DFT results

Compound & Space group & System & Theory & Remark & Result & measured \\
\hline
wurtzite InN & P63mc & - & GFN1-xTB (tight binding) & - & volume per atom 17 Å^3/atom & volume = 15.39 Å³/atom (diffraction) \\
SiO$_2$ & Cc, #9 & - & r2SCAN & - & a 5.077 angstrom; unit-cell edge length b 8.609 angstrom; cell length c 8.271 angstrom; ρ 2.209 g/cm^3; nearest-neighbor distance averaged over all atoms 1.608 angstrom; conventional unit cell angle β 92.04 degrees & a = 18.54, b = 4.99, c = 23.83 Å (X-ray diffraction, on the paper's own axes), density = 2.26 g/cm³ (low tridymite (monoclinic)) \\
KYO$_2$ & R$\bar{3}$m, #166 & - & WC & - & calculated minimum direct band gap 4.234 eV & - \\
rock-salt ScN & Fm-3m & +2.25% biaxial strain in the (001) plane & r2SCAN & - & E$_{strain}$ 15.45 meV atom⁻¹; average in-plane stress (tensile positive) 9.145 GPa & - \\
SnWO4 & I41md & - & RPBE & doubtful: it includes the strain energy of another functional's geometry & alloy formation enthalpy from the P42/mnm parent compounds SnO$_2$ and WO$_2$ 39.96 meV atom⁻¹ & - \\
ScAlN$_2$ & P4/mmm, #123 & - & PBE & doubtful: it includes the strain energy of another functional's geometry & alloy formation enthalpy from the Fm$\bar{3}$m parent compounds ScN and AlN 173.4 meV atom⁻¹ & - \\
Si & - & - & HSE06@PBE & - & calculated minimum direct band gap 3.299 eV & smallest direct gap = 3.5 eV (298 K, at zone centre) \\
antifluorite Rb2S & Fm-3m & at 2 GPa & PET-MAD-S 1.6+D3(BJ) (machine-learned potential) & - & mean phonon thermal conductivity κ$_{ph}$ at a temperature of 300 K 5.427 W/(m K); isotopically pure lattice thermal conductivity κ$_{pure}$ at 300 K, averaged over x, y and z 5.481 W/(m K) & - \\
CaCl2 & Fm-3m & - & PBEsol & - & ν (Hill average) 0.347; longitudinal acoustic velocity (polycrystalline average) 5.008 km s⁻¹; shear sound speed (polycrystalline) 2.424 km s⁻¹; θ$_D$^el 280.1 K & - \\
InBPSb & R3m, #160 & (0001) in-plane biaxial strain of -1.5% & PBEsol & - & a 3.841 angstrom; cell length c 19.69 angstrom; ρ 5.513 g/cm^3; nearest-neighbor distance averaged over all atoms 2.175 angstrom; shortest P–neighbor distance in the first coordination shell 1.948 angstrom; maximum distance from P to its first-shell neighbors 1.948 angstrom & - \\
Pt$_2$CuIn & P4/mmm, #123 & at the lattice parameters of Pt$_2$CuAl & LDA (VWN) & - & density of states N(E) averaged over approximately E$_F$ ± 0.2 eV 0.198 states/eV per atom; average v$_F$ 7.651 10⁵ m/s & - \\
Zr$_2$Si & I4/mcm, #140 & - & PBEsol & - & density of states N(E) averaged over approximately E$_F$ ± 0.2 eV 0.505 states/eV per atom; direction-averaged ω$_p$ 3.520 eV; basal-plane Drude plasma energy ħω_p 2.868 eV; Drude ħω_p (c-axis component) 4.553 eV; ρ$_{0λ}$ averaged over transport directions 18.90 10⁻¹⁶ Ω m²; basal-plane ρλ 25.72 10⁻¹⁶ Ω m² & - \\
fluorite CdF$_2$ & - & at the lattice parameters of CaF$_2$ & LDA & - & m$_e$* 0.37 m0 & unstrained CdF2 (Fm-3m): electron mass = 0.4 m_e \\
Li$_2$CaGeO$_4$ & I$\bar{4}$2m, #121 & (001) in-plane biaxial strain of +3% & PET-OMat-S (machine-learned potential) & - & volume per atom 11 Å^3/atom & unstrained Li2CaGeO4 (I-42m): volume = 10.89 Å³/atom (diffraction) \\
Ga$_2$PN & P3m1, #156 & - & PBEsol & - & θ$_D$^el 451.5 K & - \\
GaAl$_2$N$_3$ & P3m1, #156 & - & r2SCAN & - & calculated band gap 3.5 eV & GaAl2N3 (alloy, P63mc): band gap = 4.87 eV (film, optical transmittance and reflectance) \\
CdZnSe2 & P-4m2 & -1% uniaxial strain along [001] & PBEsol & - & stiffness matrix element C33 75.56 GPa; stiffness matrix element C44 28.66 GPa; E$_{strain}$ 0.306 meV atom⁻¹; ν (Hill average) 0.344; longitudinal acoustic velocity (polycrystalline average) 3.939 km s⁻¹; shear sound speed (polycrystalline) 1.923 km s⁻¹ & - \\
CdZn2SSe2 & I-4m2 & - & HSE06@PBE & - & calculated band gap 2.1 eV & - \\
LiBeSb & P4/nmm, #129 & - & PBEsol & - & stiffness matrix element C13 19.17 GPa; stiffness matrix element C33 61.21 GPa; stiffness matrix element C44 23.68 GPa; ν (Hill average) 0.271; longitudinal acoustic velocity (polycrystalline average) 4.109 km s⁻¹; shear sound speed (polycrystalline) 2.304 km s⁻¹ & - \\
antifluorite Na$_2$S & - & under 2 GPa & PBEsol & without LO-TO splitting & highest Γ-point phonon frequency 233 cm-1 & - \\
anatase-type SnO$_2$ & - & - & WC & doubtful: it includes the strain energy of another functional's geometry & ΔE relative to the rutile structure 75.22 meV atom⁻¹ & - \\
cubic BaF$_2$ & - & (111) in-plane biaxial strain of -1% & WC & - & E$_{strain}$ 1.256 meV atom⁻¹; average in-plane stress (tensile positive) -1.025 GPa & - \\
epsilon-ZrH$_2$ & - & - & PET-OMAD-S (machine-learned potential) & - & bulk modulus B 128 GPa & bulk modulus = 125 GPa \\
ilmenite-type MgSiO$_3$ & - & under 6 GPa & rigid-ion Morse (force field) & - & volume per atom 9 Å^3/atom & MgSiO3 (R-3) at ambient pressure: volume = 8.75 Å³/atom (diffraction) \\
TiMo$_2$ & I4/mmm, #139 & - & r2SCAN & - & stiffness matrix element C13 120.6 GPa; stiffness matrix element C33 333.9 GPa; stiffness matrix element C44 68.19 GPa; direction-averaged ω$_p$ 6.146 eV; basal-plane Drude plasma energy ħω_p 6.853 eV; Drude ħω_p (c-axis component) 4.405 eV & - \\
Al$_2$BP$_3$ & I$\bar{4}$m2, #119 & +0.5% [100] uniaxial strain & PBEsol & - & minimum optical phonon frequency ω$_{min}$ at the Γ point (imaginary modes negative) 118.4 cm-1; mean phonon thermal conductivity κ$_{ph}$ at a temperature of 300 K 43.35 W/(m K); in-plane (⊥ c) lattice thermal conductivity at 300 K 48.29 W/(m K); isotopically pure lattice thermal conductivity κ$_{pure}$ at 300 K, averaged over x, y and z 43.69 W/(m K) & - \\
Ti$_2$NbRu$_3$ & P4/mmm, #123 & - & PBE & doubtful: it includes the strain energy of another functional's geometry & formation energy -0.6 eV atom⁻¹ & - \\
HfTi$_3$C$_4$ & P4/mmm, #123 & - & r2SCAN & - & stiffness matrix element C33 527.2 GPa; stiffness matrix element C44 184.1 GPa; ν (Hill average) 0.199; longitudinal acoustic velocity (polycrystalline average) 8.429 km s⁻¹; shear sound speed (polycrystalline) 5.167 km s⁻¹; θ$_D$^el 768.3 K & - \\
α′-Ag3In & Pm-3m & -0.5% biaxial strain in the (001) plane & MACE-MPA-0 (machine-learned potential) & - & volume per atom 19 Å^3/atom & unstrained Ag3In (Pm-3m): volume = 17.79 Å³/atom (diffraction) \\
InB2N3 & P3m1 & - & LDA & - & θ$_D$^el 744.7 K & - \\
zinc blende ZnS & - & (001) plane strained biaxially by +2%, remaining dimensions unchanged & HSE06@PBE & - & calculated minimum direct band gap 3.142 eV & unstrained ZnS (F-43m): band gap = 3.7 eV (295 K, optical transmission) \\
RuMo & R$\bar{3}$m, #166 & - & PBEsol & - & ρ 11.39 g/cm^3; nearest-neighbor distance averaged over all atoms 2.728 angstrom; a 2.728 angstrom; cell length c 13.37 angstrom; ⟨d⟩ from the Mo site to its 12 NNs 2.729 angstrom & - \\